First-principles data

[GGA-PBEsol] ZrPd6Ge3Si3 (space group P-6m2): mean atomic volume = 15 Å^3/atom
[GGA-PBE] LiTlSn2As4 (space group I-4), at 3 GPa: mean atomic volume = 27 Å^3/atom
[SevenNet-l3i5 (machine-learned potential)] Pb4SnSe5 (space group I4/mmm), +1.2% biaxial strain in the (001) plane: mean atomic volume = 30 Å^3/atom
[GGA-PBEsol] BaSrCoO3 (space group Imm2, #44), at 3 GPa: mean atomic volume = 15 Å^3/atom
[BLYP] thallium bismuth sulfide (TlBiS2) (space group R-3m, #166), at 0.5 GPa: mean atomic volume = 30 Å^3/atom [experiment: TlBiS2 (R-3m) at ambient pressure: volume = 26.59 Å³/atom (295 K, diffraction)]
[GGA-PBE] rutile titanium dioxide, +0.75% (001) biaxial strain: mean atomic volume = 11 Å^3/atom [experiment: unstrained TiO2 (P42/mnm): volume = 10.41 Å³/atom (diffraction)]
[GGA-PBEsol] Sr2HfSnO6 (space group I4/m): mean atomic volume = 13 Å^3/atom
[GGA-PBE] Ge3Si5 (space group P3m1, #156): mean atomic volume = 22 Å^3/atom
[DFT-LDA] TiCrN2 (space group P4/mmm, #123): mean atomic volume = 9 Å^3/atom
[GGA-PBEsol] Zn3Se2Te (space group P3m1, #156): mean atomic volume = 24 Å^3/atom
[GGA-PBE] cubic Laves phase LaAl2 (space group Fd-3m): mean atomic volume = 23 Å^3/atom
[PET-OMAD-S (machine-learned potential)] LiNbS3 (space group R3c, #161), +1% (0001) biaxial strain: mean atomic volume = 19 Å^3/atom